Computed values

GaIn<sub>2</sub>B<sub>2</sub>As<sub>5</sub> in No. 8 by N12 → volume 20.3 Å³/atom
Ti3AuN in Pm-3m, biaxial ε∥ = +2%, (001) plane by PET-OMat-S (machine-learned potential) → lowest optical phonon at the zone centre (negative if imaginary) 116.0 cm⁻¹
Pb<sub>3</sub>CGe<sub>2</sub> in No. 119 by LDA → density of states within about 0.2 eV of the Fermi level 0.295 states/eV per atom, shear modulus (Hill average) 28.88 GPa, Young's modulus (Hill average) 74.57 GPa, elastic constant C11 97.59 GPa, elastic constant C12 38.29 GPa, elastic constant C13 44.37 GPa
MoW<sub>2</sub>B<sub>6</sub> in No. 166 by HSE06 (remark: doubtful: the cells may differ in a second way, such as a distortion that only some of them made, so their differences needn't come from the stated change) → highest zone-centre vibration of the computed cell 898.0 cm⁻¹
ordered ZnS<sub>0.4</sub>Se<sub>0.6</sub> in No. 44 by PET-MAD-S 1.6 (machine-learned potential) → mean lattice thermal conductivity at 300 K 16.24 W/(m K), mean lattice thermal conductivity at 300 K with a single isotope of each element 17.00 W/(m K)
LaY<sub>3</sub>Fe<sub>4</sub>C<sub>4</sub> in No. 107 by HSE06 → volume 15.3 Å³/atom
SrNbNO<sub>2</sub> in No. 46 by PBEsol → calculated band gap 0.59 eV; vs lab value: SrNbNO2 (alloy, I4/mcm): band gap 1.9 eV (optical absorption edge)
Sc<sub>2</sub>In<sub>2</sub>AlN<sub>5</sub> in No. 166 by AM05 → mean electron effective mass 0.43 m_e
SrRh2As2 in I4/mmm, +3.6% uniaxial strain along [001] by HSE06 (remark: without LO-TO splitting) → highest zone-center phonon frequency 262 cm-1
Ta<sub>4</sub>Mo<sub>3</sub> in No. 139 by r2SCAN → volume 16.8 Å³/atom
GeS<sub>2</sub> in No. 122, +2.4% (110) biaxial strain, out-of-plane dimension fixed by rev-vdW-DF2 (remark: doubtful: it relaxed to a cell whose proportions differ from the given one's by over 8%) → energy relative to the unstrained cell 5.886 meV/atom, mean in-plane stress, positive in tension 1.592 GPa
ordered Mg<sub>0.75</sub>Hg<sub>0.25</sub>Te in No. 215 by HSE06 → formation energy -0.85 eV/atom
PbS<sub>2</sub> in No. 205 by HSE06 → volume 27.8 Å³/atom
SnO<sub>2</sub> in No. 61, +1.5% isotropic strain within the (001) plane by r2SCAN+rVV10 → volume 11.1 Å³/atom; vs lab value: unstrained SnO2 (P42/mnm): volume 11.92 Å³/atom (diffraction)
LuRuIn<sub>5</sub> in No. 123 by PBEsol+DMFT → calculated band gap 0.00 eV
NiHgF6 in R-3 by r2SCAN → lowest optical phonon at the zone centre (negative if imaginary) 111.2 cm⁻¹, mean electronic relative permittivity 4.175, long-wavelength refractive index (mean over directions) 2.043
LiScRhSb in No. 216 by PBEsol → volume 16.1 Å³/atom
PdSiF<sub>6</sub> in No. 166 by PBEsol → formation energy -2.17 eV/atom
BN in No. 216, +2.4% [001] uniaxial strain by AM05 (remark: without LO-TO splitting) → highest zone-center phonon frequency 1036 cm-1; vs lab value: unstrained BN (zinc blende (cubic), F-43m): highest zone-centre phonon 1056 cm⁻¹ (Raman scattering)
Ba2FeAgO6 in Fm-3m by PBEsol (remark: not the ground state) → net magnetic moment 0.33 μB/atom
Mg<sub>3</sub>CdHg<sub>2</sub>S<sub>6</sub> in No. 12 by HSE06 (remark: without LO-TO splitting) → highest zone-center phonon frequency 406 cm-1
Ag<sub>2</sub>O<sub>3</sub> in No. 43 by PBEsol → volume 12.4 Å³/atom; vs lab value: volume 12.36 Å³/atom (diffraction)
SrMn<sub>2</sub>Sb<sub>2</sub> in No. 164, +2% isotropic strain within the (0001) plane by HSE06 (remark: not the ground state; doubtful: it relaxed to a cell whose proportions differ from the given one's by over 8%) → largest spin moment on one atom 4.713 μB, energy relative to the unstrained cell 6.946 meV/atom, mean in-plane stress, positive in tension 1.811 GPa
RbNa<sub>4</sub>AuP<sub>2</sub> in No. 166 by r2SCAN → calculated band gap 0.79 eV